DFT results

Calculations on Hf3ZrS8 (Pmm2) with revPBE yield an orientationally averaged effective hole mass (harmonic average) of 0.369 mₑ.
Calculations on MgPb4S3Se2 (Cm) with DFT-PBE yield an orientationally averaged effective hole mass (harmonic average) of 0.225 mₑ.
Calculations on Nb1 O10 Ta1 V2 (Pm) with DFT (r2SCAN) yield an orientationally averaged effective hole mass (harmonic average) of 2.392 mₑ.
Calculations on F6 Hf1 K2 (C2/c) (+2% biaxial strain in the (001) plane, other dimensions held) with DFT-PBEsol (remark: doubtful) yield an orientationally averaged effective hole mass (harmonic average) of 8.603 mₑ.
Calculations on Ba2 La1 O6 P1 (Fm-3m) with WC yield an orientationally averaged effective hole mass (harmonic average) of 1.617 mₑ.
With r2SCAN+rVV10, we obtain for Ge2 In1 O6 Ta1 (P4/mmm) (remark: doubtful) an orientationally averaged effective hole mass (harmonic average) of 0.971 mₑ.
With DFT-PBEsol, we obtain for cubic perovskite CaSnO₃ (Pm-3m) (remark: doubtful) an orientationally averaged effective hole mass (harmonic average) of 1.013 mₑ.
With DFT-PBEsol, we obtain for a two-dimensional crystal of Br1 Cl1 O2 Sb2 (+1.2% uniaxial strain in its plane, at right angles to a shortest lattice vector) an orientationally averaged effective hole mass (harmonic average) of 0.645 mₑ, a strain-induced change in total energy of 0.724 meV/atom and a uniaxial membrane stress (negative in compression) of 0.901 N/m.
Calculations on K3 Nb2 O9 Ta1 (P4/mmm) (+3.38% shear strain between [001] and [110]) with DFT-PBEsol (remark: doubtful) yield an orientationally averaged effective hole mass (harmonic average) of 1.558 mₑ.
With PW91, we obtain for Ca1 O6 Sr1 Ti2 (Cmcm) (+2% biaxial strain in the (001) plane) (remark: doubtful) an orientationally averaged effective hole mass (harmonic average) of 1.873 mₑ.
Calculations on monoclinic HfO₂ with optB88-vdW (remark: doubtful) yield an orientationally averaged effective hole mass (harmonic average) of 2.385 mₑ.
Calculations on Bi1 Li3 (Fm-3m) (at 2 GPa) with WC yield an orientationally averaged effective hole mass (harmonic average) of 0.214 mₑ.
Calculations on Ga1 In1 O3 (Cm) (+3.6% biaxial strain in the (001) plane, other dimensions held) with DFT-PBEsol (remark: doubtful) yield an orientationally averaged effective hole mass (harmonic average) of 0.685 mₑ.
With BLYP, we obtain for S7 Se1 Zr4 (R3m) an orientationally averaged effective hole mass (harmonic average) of 0.560 mₑ.
Calculations on rhombohedral BiAlO₃ (R3c) (-2.25% biaxial strain in the (0001) plane) with DFT (r2SCAN) (remark: doubtful) yield an orientationally averaged effective hole mass (harmonic average) of 1.858 mₑ.
With DFT-PBE, we obtain for M'-LuTaO₄ (P2/c) (+3% biaxial strain in the (001) plane) an orientationally averaged effective hole mass (harmonic average) of 2.197 mₑ.
With DFT-PBEsol, we obtain for Al1 Ga3 N4 (Cm) (+1.5% uniaxial strain along [001]) an orientationally averaged effective hole mass (harmonic average) of 0.481 mₑ, a strain-induced change in total energy of 2.235 meV/atom and a uniaxial stress σ (positive in tension) of 4.410 GPa.
Calculations on MgZnGe2O6 (R3) (-1.2% uniaxial strain along [11-20]) with mBJ yield an orientationally averaged effective hole mass (harmonic average) of 2.268 mₑ.
With optB88-vdW, we obtain for cubic BaZrO₃ (Pm-3m) (+1.5% shear strain between [001] and [110]) an orientationally averaged effective hole mass (harmonic average) of 1.226 mₑ, a strain-induced change in total energy of 0.940 meV/atom and a shear component of the stress tensor of 1.328 GPa.
Calculations on a two-dimensional crystal of S2 Sn1 with DFT-PBEsol yield an orientationally averaged effective hole mass (harmonic average) of 0.446 mₑ.
With DFT (r2SCAN), we obtain for In3AlGa2N6 (P31m) an orientationally averaged effective hole mass (harmonic average) of 0.344 mₑ.
Calculations on Cl6 Cs1 K1 Te1 (F-43m) (+2% uniaxial strain along [110]) with DFT-PBE (remark: doubtful) yield an orientationally averaged effective hole mass (harmonic average) of 2.502 mₑ.
Calculations on As1 B3 N1 P1 (P3m1) with DFT (LDA) yield an orientationally averaged effective hole mass (harmonic average) of 0.286 mₑ.
Calculations on Y3NbO7 (Cmmm) with PW91 yield an orientationally averaged effective hole mass (harmonic average) of 1.519 mₑ.
With DFT-PBEsol, we obtain for antifluorite K₂SnCl₆ (remark: doubtful) an orientationally averaged effective hole mass (harmonic average) of 1.339 mₑ.
Calculations on Ca3 Mn1 O4 (P4/mmm) with DFT-PBEsol (remark: not the ground state) yield an orientationally averaged effective hole mass (harmonic average) of 0.866 mₑ, a G_Hill of 76.52 GPa, a VRH Young's modulus of 189.9 GPa, a C11 of 218.0 GPa, a C12 of 70.82 GPa and a C13 of 71.63 GPa.
Calculations on O6 Pb1 Sr1 Ti2 (P4mm) with DFT-PBE (remark: doubtful) yield an orientationally averaged effective hole mass (harmonic average) of 1.562 mₑ.
Measurements on unstrained ZnS (P63mc) find a hole mass of 0.49 m_e (in the basal plane, top). Calculations on 2H-ZnS (-3.6% uniaxial strain along [11-20]) with DFT-PBEsol yield an orientationally averaged effective hole mass (harmonic average) of 0.432 mₑ, a strain-induced change in total energy of 7.872 meV/atom and a uniaxial stress σ (positive in tension) of -3.559 GPa.
Calculations on Pb4SSeTe2 (P3m1) with revPBE yield an orientationally averaged effective hole mass (harmonic average) of 0.650 mₑ.
Calculations on Bi1 Cl3 (P6₃/m) with DFT-PBE yield an orientationally averaged effective hole mass (harmonic average) of 1.876 mₑ.
With DFT-PBEsol, we obtain for Hg2 O4 W1 (C2/c) an orientationally averaged effective hole mass (harmonic average) of 0.564 mₑ.
Calculations on Cd2 Se4 Te1 Zn3 (Imm2) (+1.5% biaxial strain in the (001) plane) with DFT-PBE (remark: doubtful) yield an orientationally averaged effective hole mass (harmonic average) of 0.178 mₑ.